First-principles data

When antiperovskite AlNTi3 (+3.6% axial strain in the [001] direction) is calculated with r²SCAN (remark: doubtful), the energy relative to the unstrained cell is -0.449 meV/atom.
We ran r²SCAN on Cu4NiSn in C2 and found that its mean distance from the Ni site to its 12 nearest neighbours is 2.627 Å.
We ran PET-OMAD-S (machine-learned potential) on Mg2Pb3S8Sn3 in Cm, no. 8 (remark: without LO-TO splitting) and found that its highest zone-center phonon frequency is 279 cm⁻¹.
We ran r2SCAN+D4 on BH2N in P43212, no. 96 (at 2 gigapascals) and found that its volume is 8.1 Å³ per atom. In the lab, BH2N (P43212) at ambient pressure shows a volume of 10.14 Å³/atom (diffraction).
When LaSb6Y5 in C2/m, no. 12 ([100], [010] shear strain component = +4.5%) is calculated with PBEsol, the computed band gap is 0.00 eV.
When PdZr in P4/nmm, no. 129 is calculated with SCAN, the density of states within about 0.2 eV of the Fermi level is 0.826 states/eV per atom and the mean Fermi velocity is 2.933 10⁵ m/s.
We ran LDA on Cr7Ge in Pm-3, no. 200 (-1% biaxial strain parallel to (111)) and found that its computed band gap is 0.00 eV.
When H2SSe3V2 in Cm, no. 8 is calculated with DD-RSH-CAM, the computed band gap is 1.56 eV.
When AuSiY in P63/mmc, no. 194 is calculated with HSE06, the formation energy is -0.91 eV per atom.
We ran PET-OMAD-S+D3(BJ) (machine-learned potential) on Ag2LiSbSe4 in I-42m and found that its formation energy is -0.20 eV per atom.
We ran HSE06 on CaIn2SiO6 in Cc and found that its computed band gap is 3.73 eV.
When Tl2Te5 in C2/m is calculated with r²SCAN, the volume is 36.3 Å³ per atom.
When ordered Hf0.5Zr0.5Ag4 in C2/m, no. 12 (+1.2% axial strain in the [100] direction) is calculated with PBEsol, the volume is 17.5 Å³ per atom.
We ran PBEsol on PbSb2Si in P3m1, no. 156 and found that its density is 6.198 g/cm³, its mean distance to the nearest neighbour is 2.771 Å, its lattice constant a is 4.738 Å, its lattice constant c is 6.599 Å and its mean distance from the Sb site to its first shell of neighbours is 2.737 Å.
We ran SevenNet-l3i5 (machine-learned potential) on O2Sc2Se in P-3m1, no. 164 and found that its volume is 14.8 Å³ per atom.
When CGe5Si10 in P3m1, no. 156 is calculated with MACE-MPA-0 (machine-learned potential), the bulk modulus is 74 GPa.
We ran r²SCAN on Hf2FeN in P63/mmc (remark: doubtful) and found that its volume is 14.5 Å³ per atom.
When ordered Hg0.2Cd0.8Se in I-4, no. 82 is calculated with PBEsol, the bulk modulus is 52 GPa.
When Bi2FeAlO6 in P4/mmm is calculated with PBEsol+SOC, the net magnetic moment is 0.24 μB per atom.
We ran PBEsol+DMFT on MoSeTe in Pmn21, no. 31 and found that its largest lasting moment of a d shell in the paramagnet is 0.167 μB, its largest instantaneous moment of a d shell is 1.788 μB and its mass enhancement of the quasiparticles is 1.170.
We ran SG4 on N2NaV in Fd-3m, no. 227 and found that its bulk modulus is 109 GPa.
We ran HSE12s+SOC on TiIr in P4/mmm (+5.4% shear strain between [001] and [100]) and found that its density of states within about 0.2 eV of the Fermi level is 0.597 states/eV per atom, its mean Fermi velocity is 5.517 10⁵ m/s, its energy relative to the unstrained cell is 10.93 meV/atom and its shear stress is 4.720 GPa.
We ran LDA on ordered Hf0.5Zr0.5GeO4 in P-42m, no. 111 (remark: doubtful) and found that its hole mass (harmonic mean over directions) is 1.625 m_e.
When CsHgLiTe2 in I-4m2, no. 119 is calculated with LDA, the computed band gap is 0.71 eV.
We ran SevenNet-0 (machine-learned potential) on Co2LiSi in Fm-3m, no. 225 and found that its formation energy is -0.41 eV per atom.
We ran evGW@r2SCAN on cubic SrTiO3 in Pm-3m (-2.4% biaxial strain in the (111) plane) and found that its computed band gap is 4.26 eV. As measured, unstrained SrTiO3 (Pm-3m) has a band gap of 3.2 eV (bulk).
When LaRuZn4 in F-43m, no. 216 is calculated with PBEsol, the formation energy is -0.16 eV per atom.
When VCrGaC in P3m1 (P3m1 order with 33% unlike pairs) is calculated with PBEsol, the density of states within about 0.4 eV of the Fermi level is 0.765 states/eV per atom and the energy relative to the P63mc order is 0.823 meV/atom.
We ran r²SCAN on Cu3Ga2Ni3 in Pmmm, no. 47 (-3% biaxial strain parallel to (010)) and found that its lattice constant a is 3.506 Å, its lattice constant b is 3.804 Å, its lattice constant c is 6.712 Å, its density is 9.390 g/cm³, its mean distance to the nearest neighbour is 2.419 Å and its shortest distance from Cu to its first shell of neighbours is 2.421 Å.
When Al5Cu2Ir2Ni in Cm, no. 8 (+1.5% biaxial strain parallel to (010)) is calculated with r²SCAN, the longest distance from Cu to its first shell of neighbours is 2.864 Å and the strain normal to the (010) plane is -0.543 %.
We ran r²SCAN on Ge3Lu4 in I-43d, no. 220 (at 1.5 gigapascals) and found that its lattice constant a is 8.547 Å, its density is 9.763 g/cm³, its mean distance to the nearest neighbour is 2.812 Å and its mean distance from the Lu site to its 9 nearest neighbours is 3.087 Å.
We ran r²SCAN on Au5F8In in R-3m, no. 166 and found that its volume is 15.9 Å³ per atom.